Computed values

r2SCAN meta-GGA predicts that Ba2MgB2O6 (#166) has an a-axis lattice constant of 5.352 Å and a c lattice constant of 16.57 Å. Experimentally, it has a = 5.343, c = 16.52 Å (X-ray diffraction).

HSE06 hybrid DFT gives CaMgSc2Zn4 (#166) a density of states within about 0.2 eV of the Fermi energy of 0.425 states/eV per atom.

GGA-PBEsol gives B incorporated on the Zn sublattice in Ba2CuZnO4 (P4/mmm) (site fraction 1/4) a substitutional energy of -2.2 eV.

rVV10 predicts that Mo4S5Te3 (Pm) has a theoretical maximum gap around the Fermi energy of 0.535 eV and a theoretical energy gap between occupied and unoccupied states of 0.535 eV.

GGA-PBEsol gives the (001) facet of LiRuO3 (#62) (5.0 Å thin film) a surface energy σ of 1.2 J/m2.

HSE06 hybrid DFT predicts that a neutral As-on-In antisite (site 1 of 4) in In6NP4As (R3) (24-atom cell) has a theoretical maximum gap around the Fermi energy of 0.425 eV and a theoretical energy gap between occupied and unoccupied states of 0.000 eV.

r2SCAN meta-GGA gives Hf2AsP (#160) a density of states within about 0.2 eV of the Fermi energy of 0.129 states/eV per atom.

r2SCAN+SOC gives Lu on the Sc site (LuSc) in Ca2ScPd3As4 (#115) (site fraction 1/4) a density of states within about 0.4 eV of the Fermi energy of 0.365 states/eV per atom.

r2SCAN meta-GGA predicts that Cd on the Al site (CdAl) (site 3 of 3) in Sc2InAl3N6 (#25) (site fraction 1/12) has a total magnetization of the cell of 1 Bohr magnetons and a maximum site-projected spin moment of 0.181 Bohr magnetons.

r2SCAN+rVV10 predicts that Sb on the Pb site (SbPb) in MgRuPb2O6 (#12) (site fraction 1/6) has a density of states within about 0.4 eV of the Fermi energy of 0.197 states/eV per atom, a degree of spin polarisation around EF of 78.41 %, a total magnetization of the cell of 7 Bohr magnetons and a maximum site-projected spin moment of 1.487 Bohr magnetons.

GGA-PBEsol predicts that the (100) facet of iridium diboride (#59) (6.3 Å thin film) has a work function φ of 5.2 eV.

r2SCAN meta-GGA predicts that Ru substituting for Hf in Hf2Si (I4/mcm) (1 in 16) has a substitutional energy of 1.0 eV.

HSE06 hybrid DFT gives a neutral Zn-on-Cd antisite defect (ZnCd) (6-fold site) in Cd3ZnSn2O8 (#44) (vs. pure elements, 28 atoms/cell) (remark: doubtful: it includes the strain energy of another functional's geometry) a formation energy of -0.9 eV.

PBEsol+U gives the (100) facet of YCuO3 (#62) (9.3 Å thin film) (remark: doubtful: it includes the strain energy of another functional's geometry) a surface energy σ of 1.2 J/m2.

r2SCAN meta-GGA predicts that Ca4GeTe5 (#139) has an a-axis lattice constant of 4.456 Å, a c lattice constant of 31.74 Å, a density of 4.589 g/cc, a mean nearest-neighbor separation of 3.128 Å and a mean separation ⟨d⟩ between germanium and its 6 closest neighbors of 3.127 Å.

HSE06 hybrid DFT gives Ti4C3S (#194) a C33 of 447.5 GPa, a C44 of 183.7 GPa and a Hill-averaged Poisson ratio of 0.194.

DFT-LDA predicts that Sn3Si5C6Ge2 (#160) (remark: doubtful: it includes the strain energy of another functional's geometry) has a formation enthalpy of 0.4 eV/atom.

GGA-PBEsol gives the (001) facet of NaO2Cl (#15) (11.4 Å thin film) an ionization potential (IP) of 5.0 eV.

DFT-LDA gives Ag4AuSnSb2 (#115) a density of states within about 0.4 eV of the Fermi energy of 0.358 states/eV per atom.

MGGAC predicts that the (100) facet of BaAu2SnSb (#119) (9.4 Å thin film) has a work function φ of 3.8 eV.

PET-MAD-S 1.6 (machine-learned potential) predicts that the (110) facet of TiPd4 (#87) (8.7 Å thin film) has a surface energy σ of 1.9 J/m2.

GGA-PBEsol predicts that a thin (010)-oriented layer of Au3In2Sn (around 8 Å in thickness, indices relative to the ordered structure's axes) (remark: doubtful) has a density of states within about 0.2 eV of the Fermi energy of 0.428 states/eV per atom.

PET-MAD-S 1.6 (machine-learned potential) gives Si on the Al site (SiAl) in Ca2AlGeP (#2) (site fraction 1/6) a substitutional energy of 0.9 eV.

GGA-PBEsol predicts that the (001) facet of Li3Ba2NbN4 (#15) (4.8 Å thin film) has an electron affinity of 1.1 eV.

HSE06 hybrid DFT gives the (110) facet of Ca5RhPd4 (#123) (9.9 Å thin film) a work function φ of 3.0 eV.

OFR2 predicts that the (010) facet of OsBiSe (#14) (16.0 Å thin film) has an electron affinity of 4.3 eV.

GGA-PBEsol gives Ta on the Ni site (TaNi) in CaF2-type nickel disilicide (site fraction 1/8) a density of states within about 0.4 eV of the Fermi energy of 0.378 states/eV per atom.

vdW-DF2 gives MgSc6Ir5 (#71) a density of states within about 0.4 eV of the Fermi energy of 0.409 states/eV per atom.

BEEF-vdW gives Si on the In site (SiIn) (site 3 of 3) in In2GaN3 (#115) (site fraction 1/16) a theoretical energy gap between occupied and unoccupied states of 0.000 eV.

GGA-PBEsol predicts that the (100) surface of SrNiGe3 (I4mm) (6.5 Å film) (remark: doubtful) has a density of states within about 0.2 eV of the Fermi energy of 0.496 states/eV per atom.

HSE06 hybrid DFT gives Co on the Cu site (CoCu) in Rh2PtCuAl8 (#21) (site fraction 1/4) (remark: doubtful: it includes the strain energy of another functional's geometry) a substitutional energy of 0.1 eV.

r2SCAN meta-GGA predicts that a neutral H interstitial (H_i) in Nb7Rh (#166) (supercell size: 32 atoms, chemical potential limit: Nb-rich) has a formation energy of -0.2 eV.